First-principles data

| Formula | Space group | Method | Remark | Computed band gap [eV] | measured |
|---|---|---|---|---|---|
| O11Sb2Ti4 | C2/m | HSE06 | - | 3.1 | - |
| Al2Ga3N3O3 | Pmm2 | r2SCAN50 | - | 7.3 | - |
| ordered In0.5Ga0.5P | R3m | HSE03 | - | 1.4 | In0.5Ga0.5P (alloy, F-43m): band gap 1.9 eV (295 K) |
| zincblende GaSb | F-43m | HISS | - | 1.1 | band gap 0.7 eV (sphalerite) |
| HfSe6Sn2 | R-3 | vdW-DF-cx | doubtful: the gap is so narrow that the bands may be crossed or inverted | 0.1 | - |
| K2O6RuTi | Fm-3m | HSE06 | - | 0.0 | - |
| cubic CdCl3Cs | - | r2SCAN | - | 2.5 | CdCl3Cs (P63/mmc): optical gap 4.75 eV (optical absorption) |
| I3RbV | P6_3/mmc | LDA+U | not the ground state | 1.9 | - |